## α-Zr2N2S
DFT-r2SCAN results
C33: 265.7 GPa
C44: 98.87 GPa
Poisson's ratio (Hill): 0.285
isotropic aggregate V_P: 7.147 km s⁻¹
transverse wave speed c_T in a polycrystalline solid: 3.922 km s⁻¹
Θ_D (elastic): 532.5 K

## V-W-Cr compound VWCr2 [Fm-3m, #225]
DFT-PBEsol results
electronic DOS in a window of about ±0.2 eV centered on the Fermi energy: 0.557 states/eV per atom
mean Fermi velocity ⟨v_F⟩: 5.185 10⁵ m/s
G_H: 115.2 GPa
Hill-averaged Young's modulus: 302.9 GPa
C11: 495.7 GPa
C12: 161.7 GPa

## CrVNb4C2N4 [Cm, #8], (100) plane strained biaxially by +1.5%
DFT-r2SCAN results
unit cell dimension a: 5.797 Å
cell length b: 5.671 Å
lattice parameter c: 7.781 Å
density ρ: 7.345 g/cm³
mean NN distance: 2.175 Å
shortest bond length from Cr to its first coordination sphere: 2.109 Å

## Zn2Pt4ScYSr2 [C222, #21]
PET-MAD-S 1.6 (machine-learned potential) results
V/N: 22 Å³/atom

## LuScSe2 (lutetium scandium selenide) [R-3m, #166]
DFT-r2SCAN results
V/N: 21 Å³/atom

## Hf-Ni-Al compound Hf4NiAl [I422, #97]
DFT-PBEsol results
C33: 160.8 GPa
C44: 19.06 GPa
direction-averaged Drude plasma frequency: 2.355 eV
Drude plasma frequency for light polarized in the basal plane: 1.962 eV
Drude ħω_p (c-axis component): 2.990 eV
directionally averaged resistivity–mean free path product: 17.14 10⁻¹⁶ Ω m²

## AuCuGa2O4 [P-6m2]
MACE-MPA-0 (machine-learned potential) results
G_H: 45.72 GPa
Hill-averaged Young's modulus: 122.5 GPa
C11: 182.4 GPa
C12: 72.94 GPa
C13: 85.40 GPa
C33: 337.6 GPa

## Pb2SiGe3 [Cm, #8], in the unit cell of Sn2SiGe3
DFT-r2SCAN results
electronic DOS in a window of about ±0.2 eV centered on the Fermi energy: 0.058 states/eV per atom

## CaNi2Ge2 (calcium nickel germanide) [I4/mmm, #139]
LAK results
electronic DOS in a window of about ±0.2 eV centered on the Fermi energy: 0.620 states/eV per atom

## α-cristobalite GeO2 [P4_12_12, #92], +2.25% uniaxial strain parallel to [100]
r2SCAN+D3(BJ)-ATM results
lowest zone-center optical phonon frequency (negative if imaginary): 71.82 cm⁻¹
one-third of the trace of the high-frequency dielectric tensor: 2.800
static refractive index n(0) averaged over directions: 1.673
experiment: unstrained GeO2 (P42/mnm): electronic permittivity 4.1 (in the basal plane); unstrained GeO2 (amorphous): refractive index 1.607 (at 589 nm)

## Cd5Se3Te2 [R3m, #160], -0.75% uniaxial strain parallel to [0001]
DFT-HSE06 results
unit cell dimension a: 4.472 Å
lattice parameter c: 54.29 Å
density ρ: 5.584 g/cm³
mean NN distance: 2.690 Å
shortest bond length from Se to its first coordination sphere: 2.649 Å
maximum distance from Se to its first-shell neighbors: 2.700 Å

## LaCaCu2Ga2 [P-3m1], on the lattice of SrCaCu2Ga2
vdW-DF3-opt1 results
electronic DOS in a window of about ±0.2 eV centered on the Fermi energy: 0.935 states/eV per atom